Simulation summary

[PBEsol] N5Nb4 in I4/m, tetragonal, uniaxial strain ε = -0.75% along [100]: N(E) within ~0.2 eV of EF = 0.205 states/eV per atom, strain energy = 0.997 meV atom⁻¹, stress along the uniaxial loading direction (positive for tension) = -3.919 GPa
[r2SCAN] M-type LuTaO4 in C2/c: calculated band gap = 4.62 eV
[PBEsol] Ba2BiF2SbZn2 in P4mm, tetragonal (remark: doubtful: the cell is unstable against strain in DFT): elastic modulus C11 = 84.28 GPa, elastic modulus C12 = 33.36 GPa, elastic modulus C13 = 33.34 GPa, elastic modulus C33 = 48.28 GPa, elastic modulus C44 = -19.32 GPa
[r2SCAN] ordered Hf0.5Zr0.5Pt2Ni in I4/mmm, tetragonal: N(E) within ~0.4 eV of EF = 0.308 states/eV per atom, highest phonon frequency at q = 0 for the cell used in the calculation = 215.8 cm⁻¹, energy relative to the composition-weighted average of HfPt2Ni and ZrPt2Ni in their P4/mmm forms = 0.885 meV atom⁻¹
[N12-SX] CaLi2Se2SnTe2 in Fmm2, orthorhombic: calculated smallest direct gap = 1.645 eV
[PET-MAD-S 1.6 (machine-learned potential)] Ga5InP6 in R3, rhombohedral: elastic modulus C44 = 38.22 GPa, Poisson's ratio (Hill) = 0.248, Vickers hardness (empirical model) = 7.023 GPa, longitudinal sound velocity vl (polycrystalline) = 5.706 km s⁻¹, S-wave velocity of the polycrystalline material = 3.304 km s⁻¹, Debye temperature from elastic constants = 395.2 K
[LDA] La2ScZn3 in P4/mmm, tetragonal: atomic volume = 22.0 Å^3/atom
[PET-MAD-S 1.6 (machine-learned potential)] CdKNaS4Sn in I-4, tetragonal: atomic volume = 26.7 Å^3/atom
[PET-OMat-S (machine-learned potential)] RbNiSe2 in I-4m2: incompressibility = 34 GPa
[TM] HfZr2 in P6/mmm, hexagonal: calculated band gap = 0.00 eV; vs experimental value: HfZr2 (phase not stated): band gap 0 eV (a metal, no gap)
[PBEsol+SOC] LaZn in Pm-3m, on the lattice of LuZn: N(E) within ~0.2 eV of EF = 0.836 states/eV per atom, Fermi-surface average of vF = 5.691 10⁵ m/s
[PBEsol] ordered Hf0.5Zr0.5PtGa2 in Amm2, orthorhombic, under an applied pressure of 16 GPa: N(E) within ~0.2 eV of EF = 0.338 states/eV per atom
[GW (G₀W₀@HSE06)] TeSeO6 in R-3, +1.2% uniaxial strain along [0001]: calculated band gap = 3.15 eV
[PET-OMat-S (machine-learned potential)] CaMoO4 in P2_1/c, monoclinic: atomic volume = 33.8 Å^3/atom; vs experimental value: CaMoO4 (I41/a): volume 12.99 Å³/atom (298 K, diffraction)
[PET-OMAD-S (machine-learned potential)] AgSbSn2 in R3m, rhombohedral: incompressibility = 58 GPa
[MACE-MPA-0 (machine-learned potential)] Ag2Al2Se2TeS in P1: atomic volume = 25.9 Å^3/atom
[PBEsol] Ba2PbF6 in Immm, +1.6% biaxial strain in the (010) plane, other dimensions held (remark: without LO-TO splitting): maximum zone-center phonon frequency (no LO-TO splitting) = 297 cm⁻¹
[HSE06] AuGaO8Se2 in C2/m, monoclinic: calculated band gap = 2.87 eV
[HSE06] BiOSbSr4 in I4mm, tetragonal: calculated smallest direct gap = 1.701 eV
[PBEsol] AsCaLi in P6_3/mmc, hexagonal: ΔEf = -1.05 eV per atom
[r2SCAN] AlN2Y in P3m1, trigonal, uniaxial strain ε = +1.5% along [1-100]: calculated smallest direct gap = 2.827 eV
[PBEsol] Cl2HNa3 in P-3m1, trigonal: calculated smallest direct gap = 4.324 eV
[PBEsol] YNbSe4 in C2/c, +2% biaxial strain in the (010) plane: lowest ω_opt(Γ) (< 0 if imaginary) = 45.90 cm⁻¹
[PBEsol] In2SbAs in P-4m2 (remark: without LO-TO splitting): maximum zone-center phonon frequency (no LO-TO splitting) = 201 cm⁻¹